DFT results

trigonal ordered Mg₀.₇₅Zn₀.₂₅O [P3m1] by PBEsol+U => volume 11.9 Å³/atom
trigonal Ta₂CO [P-3m1] by OFR2 => volume 11.2 Å³/atom
monoclinic PtPdSrBaH₈ [Cm] by r²SCAN => volume 13.3 Å³/atom
tetragonal NbVO₅ [P4/nmm] by rVV10 => volume 13.5 Å³/atom
tetragonal B₇N₄P₃ [I-4m2] by SCAN+rVV10 => volume 8.1 Å³/atom
rhombohedral Sn₂PtSe₆ [R-3] by LDA => volume 22.9 Å³/atom
monoclinic Bi₂Se₂ICl [Cm] by LDA => volume 30.9 Å³/atom
orthorhombic CuAuSb₂ [Amm2] by PET-OMat-S (machine-learned potential) => volume 23.8 Å³/atom
monoclinic NbCrSr₂O₆ [C2/m], P = 4 GPa by HSE (remark: not the ground state) => volume 11.9 Å³/atom
In3GaP3As [R3m] by GGA-PBEsol => volume 24.7 Å³/atom
trigonal AlLiRbCsH₆ [P3m1] by r²SCAN => volume 15.5 Å³/atom
tetragonal VBi₂SbO₈ [I-4], P = 10 GPa by CHGNet 0.3.0 (machine-learned potential) => volume 12.6 Å³/atom
Ga4PAsSb2 [R3m] by r2SCAN+rVV10 => volume 24.8 Å³/atom
trigonal Hf₃S₂Se₂Te₂ [P3m1] by vdW-DF3-opt1 => volume 25.2 Å³/atom
tetragonal MnSr₂SeO₆ [I4/m] by HSE (remark: not the ground state) => volume 11.7 Å³/atom
hexagonal RhY₃Mg₃Si₂ [P-62m] by GAM => volume 20.7 Å³/atom
tetragonal Zn₂Pt₂La [P4/mmm] by HSE => volume 19.7 Å³/atom
tetragonal Zn₂SnCdTe₄ [I-4], -1.5% uniaxial strain parallel to [001] by vdW-DF2 => volume 38.1 Å³/atom
tetragonal OsB [I4₁md] by BEEF-vdW => volume 10.5 Å³/atom
orthorhombic Mg₂Ge₃ [Pnnm] by PET-OMat-S (machine-learned potential) => volume 21.3 Å³/atom
Pt3Ni2Au [P4/mmm] by PET-OMat-S (machine-learned potential) => volume 14.5 Å³/atom
trigonal ordered In₀.₅Ga₀.₅P [P3m1] by PET-OMat-S+D3(BJ) (machine-learned potential) => volume 22.9 Å³/atom
cubic GeTe [Fm-3m] by LDA => volume 25.4 Å³/atom; vs experimental value: volume 26.81 Å³/atom (diffraction)
tetragonal IrRu₄Nb₃ [I4/mmm] by HISS => volume 15.0 Å³/atom
orthorhombic ordered Cd₀.₇₅Zn₀.₂₅Te [Amm2] by r²SCAN => volume 33.5 Å³/atom
trigonal Ga₂Cu₂ScCa [P-3m1] by GGA-PBEsol => volume 18.0 Å³/atom
tetragonal PtRh₂Ru [P4/mmm] by MACE-MPA-0 (machine-learned potential) => volume 14.4 Å³/atom
orthorhombic ZnSrO₂ [Cmcm] by vdW-DF3-opt1 => volume 13.6 Å³/atom; vs experimental value: ZnSrO2 (Pnma): volume 13.90 Å³/atom (diffraction)
monoclinic Al₃Ga₂InAs₄Sb₂ [Cm], -1.5% uniaxial strain parallel to [100] by GGA-PBEsol => volume 25.4 Å³/atom
Sc3Bi2 [R-3m] by OFR2 => volume 26.4 Å³/atom
trigonal RhNa₂O₂F [P-3m1] by r²SCAN => volume 11.1 Å³/atom
MoPt2-type Ni₂V, +2% uniaxial strain parallel to [001] by r2SCAN+rVV10 => volume 11.1 Å³/atom; vs experimental value: unstrained Ni2V (Immm): volume 11.57 Å³/atom (diffraction)